DFT results

* indium(II) selenide (Pnnm, orthorhombic): PET-OMAD-S (machine-learned potential) cell volume per atom 26 Å3/atom
* GeSb2Se4 (I-4m2): PET-MAD-S 1.6 (machine-learned potential) cell volume per atom 26 Å3/atom
* MnCoNi6 (P4/mmm), +4.5% biaxial strain in the (001) plane: DFT-PBE cell volume per atom 12 Å3/atom
* 3R-gallium monoselenide: PET-OMAD-S+D3(BJ) (machine-learned potential) cell volume per atom 23 Å3/atom [expt.: GaSe (P63/mmc): volume = 24.24 Å³/atom (diffraction)]
* palladium monosilicide (Fm-3m, cubic), under an applied pressure of 1.5 GPa: DFT-PBE cell volume per atom 16 Å3/atom [expt.: PdSi (Pnma) at ambient pressure: volume = 14.65 Å³/atom (diffraction)]
* Al2B3Cs3Nb (P-62m, hexagonal): DFT-PBE cell volume per atom 26 Å3/atom
* NbO5V (Cm, monoclinic): DFT-r2SCAN cell volume per atom 13 Å3/atom
* Ba2LaTaO6 (R-3), +3% biaxial strain in the (0001) plane: DFT-r2SCAN cell volume per atom 17 Å3/atom
* CaO6Sn2Sr (Fm-3m, cubic), under an applied pressure of 5 GPa: DFT-r2SCAN cell volume per atom 13 Å3/atom
* lead zirconate titanate 50/50 (Fm-3m, cubic): DFT-r2SCAN cell volume per atom 13 Å3/atom
* caesium triiodide (I4/mmm, tetragonal): DFT (LDA) cell volume per atom 39 Å3/atom [expt.: CsI3 (Pnma): volume = 47.45 Å³/atom (diffraction)]
* BST 50/50 (R3m, rhombohedral), ε_biax = -2% in the (0001) plane: PET-OMAD-S (machine-learned potential) cell volume per atom 12 Å3/atom